Computed values

intermetallic CuTa in Cmcm was studied in AM05, where its average volume per atom equals 14.5 Å^3/atom.
Within DFT-PBE, the zirconium hafnium hydride ZrHfH₂ in Pmm2 is found to have a N(E) within ~0.4 eV of E_F of 0.517 states/eV per atom.
Ge2 Si1 Sn1 in P3m1 (+1% biaxial strain in the (0001) plane) was studied in DFT (LDA), where its lattice parameter a equals 4.105 Å, its unit-cell parameter c equals 6.725 Å, its ρ equals 4.942 g cm⁻³, its average distance from each atom to its closest neighbor equals 2.483 Å, its minimum first-shell coordination distance d_min of Si equals 2.475 Å and its distance from Si to its farthest first-shell neighbor equals 2.584 Å.
Within WC, the strontium scandium niobium oxide Sr₂ScNbO₆ in P4/mmm is found to have an effective mass of electrons of 0.42 m_e.
Within DFT-PBE, the rubidium manganese antimonide RbMnSb in P4/nmm is found to have a computed lowest direct band-gap energy E_dir of 0.954 eV.
Within DFT (LDA), intermetallic Ni₂AuSn in P4/mmm (+1.2% biaxial strain in the (001) plane) is found to have an average volume per atom of 14.0 Å^3/atom.
cubic K₂AgSbCl₆ was studied in WC, where its computed lowest direct band-gap energy E_dir equals 2.255 eV.
H1 O3 Ta1 in R3̄c was studied in DFT-PBE, where its average volume per atom equals 9.1 Å^3/atom.
Within DFT-HSE06, the titanium oxide TiO₂ in P3₂21 (+0.8% uniaxial strain along [1-100]) is found to have a computed lowest direct band-gap energy E_dir of 5.128 eV. As measured, unstrained TiO2 (anatase, I41/amd) has a smallest direct gap of 3.5 eV.
Pb2TiRuO6 in Pmm2 (+1.6% biaxial strain in the (001) plane, other dimensions held) was studied in DFT-PBE (remark: doubtful: the k-mesh, or the interpolation on it, may be too coarse), where its N(E) within ~0.2 eV of E_F equals 0.359 states/eV per atom and its spin polarisation near the Fermi level equals 20.91 %.
Within RPBE, Cd2ZnTe3 in Cm (+1% uniaxial strain along [001], other dimensions held) is found to have a computed lowest direct band-gap energy E_dir of 0.690 eV.
Within PBE+D3, KBiO2 in R-3m (at 5 GPa) (remark: doubtful) is found to have a harmonic mean of the directional hole effective masses of 2.181 m_e.
the indium scandium oxide InSc₃O₆ in Cm was studied in PW91, where its computed electronic band gap equals 3.46 eV.
the lead silicide Pb₃Si in R3m was studied in DFT-PBE, where its lowest ω_opt(Γ) (< 0 if imaginary) equals 22.82 1/cm.
Within EAM (force field), B2 PdCu (at 12 GPa) is found to have an average volume per atom of 12.6 Å^3/atom. Experiment gives PdCu (Pm-3m) at ambient pressure a volume of 13.34 Å³/atom (diffraction).
Within DFT-PBEsol, Mg2 S1 Te1 in Cm is found to have an average volume per atom of 27.4 Å^3/atom.